* theta-TaN (P-6m2), +3.6% uniaxial strain along [0001]: DFT (PBE) (remark: without LO-TO splitting) ω_max(Γ) 479 cm^-1
* Co-Pt-Ni compound Co₂PtNi₉ (P4/mmm, No. 123): PET-OMat-S (machine-learned potential) (remark: without LO-TO splitting) ω_max(Γ) 272 cm^-1
* zinc-blende HgSe (F-43m): DFT-LDA (remark: without LO-TO splitting) ω_max(Γ) 132 cm^-1; vs observed: highest zone-centre phonon 132 cm⁻¹ (far-infrared reflectivity)
* ordered Sn₀.₂₅Si₀.₇₅ (R3m, No. 160): DFT (PBE) (remark: without LO-TO splitting) ω_max(Γ) 459 cm^-1